With HSE06 hybrid DFT, we obtain for perovskite GaLuO3 a calculated energy gap of 5.72 eV.
With r2SCAN meta-GGA, we obtain for Ca2PtRhO6 (P21/c) a cell volume per atom of 11.4 Å3/atom.
With r2SCAN meta-GGA, we obtain for KLaMoO6Ta (C2/c, no. 15) a cell volume per atom of 13.0 Å3/atom.
With r²SCANh, we obtain for LiMgSb (P63mc, no. 186) a cell volume per atom of 24.3 Å3/atom.
Calculations on Cu2Cd3Se4 (P-42m) with r²SCAN+rVV10 yield a density of 5.50 g/cm^3 and a cohesion energy of 2.99 eV/atom.
Calculations on ordered Ba0.45Sr0.55O (R-3m, no. 166) with G0W0@r²SCAN yield a minimum direct G0W0 band gap (r2SCAN starting point) of 4.72 eV and an energy difference between the lowest direct and fundamental quasiparticle gaps (G₀W₀, r²SCAN starting point) of 0.00 eV.
With GGA-PBE, we obtain for Gd2Ge3Zn6 (P-62m, no. 189) a cell volume per atom of 18.5 Å3/atom. In the lab, it shows a volume of 18.29 Å³/atom (diffraction).
Calculations on C5Ti2W3 (P-6m2, no. 187) (nonmagnetic calculation) with r2SCAN meta-GGA yield a bulk modulus B_0 of 347 GPa.
Calculations on KNO (C2/m, no. 12) with r²SCANh yield a calculated energy gap of 4.68 eV.
With r²SCAN+rVV10, we obtain for MoNb4Sn2Ta (P-4m2, no. 115) an enthalpy of formation of -0.22 eV/atom.
With r2SCAN meta-GGA, we obtain for CaAu2 (I4/mmm) (no spin) a density of 11.24 g/cm^3, a cohesion energy of 3.68 eV/atom and a N(E_F) of 0.35 per eV per atom.
With r²SCAN+rVV10, we obtain for CsSbSe4Sr (P21, no. 4) a cell volume per atom of 34.9 Å3/atom.
Calculations on CdCuZr2 (Fm-3m, no. 225) with GGA-PBE yield an enthalpy of formation of -0.02 eV/atom.
Calculations on Ni2O6Pt (P-31m, no. 162) with r²SCAN+rVV10 yield a G of 52 GPa and an E of 131 GPa.
Calculations on CoMnSe4 (P2/m, no. 10) with r2SCAN meta-GGA yield an enthalpy of formation of -0.42 eV/atom.
With r2SCAN meta-GGA, we obtain for N6Ta2VW (Pmm2, no. 25) a cell volume per atom of 9.7 Å3/atom.
With HSE06 hybrid DFT, we obtain for O6SbTiTm (P312, no. 149) (remark: 4f levels left out) a calculated energy gap of 4.66 eV.
Calculations on ordered KTa0.75Nb0.25O3 (R-3m, no. 166) with r2SCAN meta-GGA yield a cell volume per atom of 14.8 Å3/atom.
With r²SCAN+U, we obtain for LaCrO4 (lanthanum chromate(V)) (I41/amd, no. 141) a magnetic moment per atom of 0.00 μB/atom.
Calculations on CCr3Sn (Pm-3m, no. 221) with r2SCAN meta-GGA yield a maximum local magnetic moment of 2.46 Bohr magnetons, a volume magnetization μ_0M of 0.00 T, a modulus of the electron spin polarization P(E_F) of 0.0 % and a magnetic energy difference ΔE = E_other − E_FM (lowest-energy other order) of -29.8 meV per magnetic atom.
Calculations on Al3CeNi2 (P6/mmm, no. 191) with r2SCAN meta-GGA yield a maximum local magnetic moment of 0.57 Bohr magnetons, a volume magnetization μ_0M of 0.00 T, a modulus of the electron spin polarization P(E_F) of 0.0 % and a magnetic energy difference ΔE = E_other − E_FM (lowest-energy other order) of -15 meV per magnetic atom.
With GGA-PBE, we obtain for Mn2ZnGa (P4/mmm) a maximum local magnetic moment of 2.71 Bohr magnetons, a volume magnetization μ_0M of 1.17 T, a modulus of the electron spin polarization P(E_F) of 38 % and a magnetic energy difference ΔE = E_other − E_FM (lowest-energy other order) of 53 meV per magnetic atom.
With r²SCAN+U+rVV10, we obtain for RbMnBr3 (Pm-3m) a density of 4.16 g/cm^3 and an E_hull (compound itself excluded from the hull) of 22 meV atom⁻¹. Experimentally, RbMnBr3 (CsNiCl3 type, P63/mmc) has a density of 4 g/cm³ (X-ray diffraction).
Calculations on ordered SnSe0.5S1.5 (Pm, no. 6) with G0W0 with spin-orbit coupling yield a calculated energy gap of 1.98 eV.